* wurtzite cadmium sulfide (space group P63mc, No. 186), at p = 1 GPa: PBE+D4 calculated E_gap 1.23 eV; vs observed: CdS (P63mc) at ambient pressure: band gap 2.5 eV (298 K)
* AgLaSb2 (space group P4/nmm, No. 129): GGA-PBEsol atomic volume 25.5 Å³/atom
* CrB-type nickel monoboride, at p = 12 GPa: GGA-PBEsol bulk resistivity at room temperature 8.8 μΩ·cm; vs observed: NiB (Cmcm) at ambient pressure: resistivity 50 μΩ cm (298 K)
* PtCu2Ti (space group Fm-3m, No. 225): GGA-PBEsol density 11.60 g/cc, average nearest-neighbour interatomic distance 2.581 Å, a-axis lattice constant 5.961 Å, ⟨dNN⟩ (Pt site, 8-fold coordination) 2.581 Å
* Ga2LiGe (space group Fm-3m, No. 225): WC (remark: doubtful) average Fermi velocity 6.860 10⁵ m/s
* WC-type hafnium monosulfide (space group P-6m2, No. 187): r²SCAN density of states N(E) averaged over approximately EF ± 0.2 eV 0.059 states/eV per atom
* InBN2 (space group P-4m2, No. 115), -0.5% biaxial strain parallel to (110): GGA-PBEsol lattice strain perpendicular to the (110) planes 0.518 %
* TaNbAl2 (space group Fm-3m): GGA-PBEsol atomic volume 16.4 Å³/atom
* NbWC (space group R3m, No. 160): GGA-PBEsol calculated E_gap 0.00 eV
* AlB2N2P (space group I-4m2, No. 119), (001) plane strained biaxially by +2.4%, remaining dimensions unchanged: GGA-PBE hole conductivity effective mass (directional harmonic mean) 0.417 mₑ, strain energy per atom 15.27 meV atom⁻¹, half-trace of the in-plane stress tensor (compression negative) 10.56 GPa
* B2NP (space group P3m1, No. 156), (0001) plane strained biaxially by +1.5%, remaining dimensions unchanged: r²SCAN (remark: doubtful) electron band mass 0.47 mₑ
* sodium chloride: r²SCAN hole conductivity effective mass (directional harmonic mean) 1.329 mₑ
* Cd2STe (space group P-4m2): GGA-PBEsol (remark: without LO-TO splitting) highest phonon wavenumber at q = 0 (without LO–TO splitting) 235 cm-1
* Ti2HfC3 (space group I4/mmm, No. 139): LDA heat of formation -0.94 eV atom⁻¹
* hafnium indium carbide (space group P63/mmc, No. 194), using the Ti2InC cell parameters: GGA-PBEsol density of states N(E) averaged over approximately EF ± 0.2 eV 0.257 states/eV per atom
* fluorite-type Ga2Au, at p = 10 GPa: PBE+D3 atomic volume 17.3 Å³/atom; vs observed: Ga2Au (Fm-3m) at ambient pressure: volume 18.57 Å³/atom (diffraction)